First-principles data

Calculations on Pb2GeSe3 (space group P-3m1) (+0.5% biaxial strain parallel to (10-10)) with MACE-MPA-0 (machine-learned potential) yield a volume of 27.7 Å³/atom. In experiments on unstrained PtFe (P4/mmm), the volume is 13.80 Å³/atom (diffraction). With SCAN, we obtain for fct PtFe (+1% biaxial strain parallel to (001)) a volume of 13.6 Å³/atom. With PET-OMAD-S+D3(BJ) (machine-learned potential), we obtain for K2BaS2 (space group P-3m1) (uniaxial strain ∥ [11-20]: +1%) a volume of 30.3 Å³/atom. With SevenNet-0 (machine-learned potential), we obtain for CoFeCr2O6 (space group R3) (+0.5% biaxial strain parallel to (11-20)) a volume of 10.4 Å³/atom. Calculations on AlB2-type NbB2 (space group P6/mmm) (+2.4% biaxial strain parallel to (0001)) with optB88-vdW yield a volume of 9.7 Å³/atom. With PET-OMAD-S (machine-learned potential), we obtain for TaMg2ScS6 (space group Fm-3m) a volume of 22.2 Å³/atom. Calculations on SnTiPb2O6 (space group I4mm) (-0.8% biaxial strain parallel to (001)) with PBEsol yield a volume of 12.8 Å³/atom. Calculations on Hf3Co3Ni (space group R-3) with PBE yield a volume of 14.8 Å³/atom. Calculations on ordered HgSe0.4Te0.6 (space group I-4m2) with PET-OMAD-S (machine-learned potential) yield a volume of 32.3 Å³/atom. In the lab, unstrained Ge2N2O (Cmc21) shows a volume of 13.68 Å³/atom (diffraction). With r2SCAN, we obtain for Ge2N2O (space group Cmc21) (-1.5% uniaxial strain along [001]) a volume of 13.7 Å³/atom. Calculations on Sb6SeTe8 (space group Cm) with PET-OMat-S+D3(BJ) (machine-learned potential) yield a volume of 31.1 Å³/atom. When unstrained InSb (F-43m) is measured, the volume is 33.85 Å³/atom (diffraction). With PBE, we obtain for wurtzite InSb (+2% biaxial strain parallel to (10-10)) a volume of 37.5 Å³/atom. With PBEsol, we obtain for ScGeInTe4 (space group I-4m2) a volume of 28.8 Å³/atom. In experiments on WP (Pnma), the volume is 14.39 Å³/atom (diffraction). With LDA, we obtain for WP (space group P-6m2) a volume of 14.0 Å³/atom. Calculations on TaWCN (space group Pm) (+4.5% biaxial strain parallel to (001)) with PBEsol yield a volume of 11.3 Å³/atom. As measured, Li2Te (Fm-3m) at ambient pressure has a volume of 22.93 Å³/atom (diffraction). Calculations on antifluorite Li2Te (space group Fm-3m) (at 6 gigapascals) with r2SCAN yield a volume of 19.6 Å³/atom. With PBE, we obtain for NiFe5O8 (space group R-3m) (remark: not the ground state; doubtful) a volume of 9.9 Å³/atom. Calculations on Li3Cr3NiO8 (space group R-3m) with PBE+U yield a volume of 9.6 Å³/atom. Calculations on Pd3Co11 (space group P3m1) with EAM (force field) yield a volume of 12.1 Å³/atom. Experiment gives PbS (Fm-3m) a volume of 25.98 Å³/atom (200 K, diffraction). Calculations on PbS (space group P63/mmc) with PBE yield a volume of 32.9 Å³/atom. Calculations on CsLaCl4 (space group R-3m) (at 6 GPa) with PBE yield a volume of 28.9 Å³/atom. In experiments on unstrained CoKO2 (P4/nmm), the volume is 14.36 Å³/atom (diffraction). Calculations on CoKO2 (space group I-4) (+0.75% biaxial strain parallel to (001)) with PET-OMat-S (machine-learned potential) yield a volume of 15.7 Å³/atom. Calculations on MoTiS2Se2 (space group P3m1) with rVV10 yield a volume of 20.5 Å³/atom. With PBE, we obtain for ordered Mg0.25Zn0.75S (space group Pmm2) (+1% biaxial strain parallel to (001)) a volume of 21.0 Å³/atom.